{"formula": "V-phase Sc2AlSi2", "xc": "PBEsol", "bulk modulus [GPa]": 108}
{"formula": "Ba3Ga2Ge2", "sg": "Immm, orthorhombic", "xc": "r2SCAN", "bulk modulus [GPa]": 37}
{"formula": "HfTa13C7", "sg": "P3", "xc": "r2SCAN", "bulk modulus [GPa]": 265}
{"formula": "Ca2Zr7O16", "sg": "R-3, rhombohedral", "xc": "r2SCAN", "bulk modulus [GPa]": 184}
{"formula": "Ir2AlGe2", "sg": "P3m1", "xc": "r2SCAN+rVV10", "bulk modulus [GPa]": 196}
{"formula": "Sc3C4", "sg": "P4/n, tetragonal", "xc": "r2SCAN", "bulk modulus [GPa]": 141, "lab value": "Sc3C4 (P4/mnc): bulk modulus 144 GPa"}
{"formula": "Ta2V4O9", "sg": "P-3c1, trigonal", "xc": "r2SCAN+U", "bulk modulus [GPa]": 175}
{"formula": "Ni2BeAl", "sg": "Fm-3m", "xc": "r2SCAN", "bulk modulus [GPa]": 182}
{"formula": "TlDySe2", "sg": "R-3m, rhombohedral", "xc": "r2SCAN+rVV10", "bulk modulus [GPa]": 47}
{"formula": "K2CuV2O7", "sg": "P-421m, tetragonal", "xc": "r2SCAN+U", "bulk modulus [GPa]": 41}
{"formula": "Hf3Ti2TaN6", "sg": "P-6m2", "xc": "r2SCAN", "bulk modulus [GPa]": 290}
{"formula": "ZrCoSn", "sg": "P-62m, hexagonal", "xc": "r2SCAN", "bulk modulus [GPa]": 141}